Calculated properties

Pd4Ni (I4/m); PBEsol; magnetization M: 0.45 μB/atom
Cs5KBi2 (P-6m2), Ba substituting for K, 1 in 4; PBEsol+D3(BJ) (remark: doubtful: it includes the strain energy of another functional's geometry); substitutional energy: 0.03 eV
CuP2BiSe6 (R-3); rev-vdW-DF2; average volume per atom: 25.2 A^3/atom [expt.: CuP2BiSe6 (P-31c): volume 24.57 Å³/atom (293 K, diffraction)]
BaSr2Zn3O6 (C2); PBEsol; average volume per atom: 15.5 A^3/atom
Ta4WTe10 (Cm), neutral Ta vacancy (V_Ta) (site 4 of 4), supercell of 45 atoms; optB86b-vdW; density of electronic states g(E) within roughly 0.4 eV on either side of the Fermi level: 0.645 states/eV per atom
NiAs-type nickel polonide, (10-10) surface plane, 10.8 Å slab; v2-sregTM; density of electronic states g(E) within roughly 0.2 eV on either side of the Fermi level: 0.596 states/eV per atom
Be8Se5O3 (Cm); PBEsol+D3(BJ); hole eff. mass (directional harmonic avg.): 0.514 m_e; median energy of optical transitions: 6.863 eV
FeNi4Zn3 (P4/mmm); LDA (VWN); density of electronic states g(E) within roughly 0.4 eV on either side of the Fermi level: 0.581 states/eV per atom; spin polarisation of the electronic states near the Fermi level: -19.96 %; maximum local spin moment: 2.491 μ_B
HfMoZr6O16 (I222); PBEsol; magnetization M: 0.08 μB/atom
Cd3S2Te (Cm), Mn substituting for Cd (next to 3 S and 1 Te), 1 in 15; r²SCAN; lattice parameter a: 7.421 angstrom; b lattice parameter: 12.94 angstrom; unit-cell parameter c: 4.308 angstrom; average nearest-neighbor distance at the 4-coordinate dopant site: 2.519 angstrom; relative change in volume per atom: -0.935 %
K2CdSiTe4 (I-42m), (100) surface, 4.2 Å film; HSE06; E_vac − E_CBM: 2.99 eV
KMgAgS2 (P2/c), neutral S-on-Ag antisite, 40-atom cell, from the pure elements; PBEsol; formation enthalpy: 1.11 eV
VNi2Ge, film with its surfaces parallel to the (010) planes, ~8 Å thick, indexed on the ordered crystal's axes, outermost Ni replaced by Co; SOGGA; density of electronic states g(E) within roughly 0.2 eV on either side of the Fermi level: 0.997 states/eV per atom
ScAl2 (P6_3/mmc), (10-10) surface plane, 13.8 Å slab; LDA; work function φ: 3.85 eV
Mg6S5Se (C2/m); PBEsol; polycrystalline transverse sound velocity: 4.199 km/s; θD from elastic constants: 529.0 K
Ti2Ag (I4/mmm), Zn dopant on a Ti site (Zn_Ti), substituted fraction x = 1/18; r²SCAN; density of electronic states g(E) within roughly 0.4 eV on either side of the Fermi level: 0.678 states/eV per atom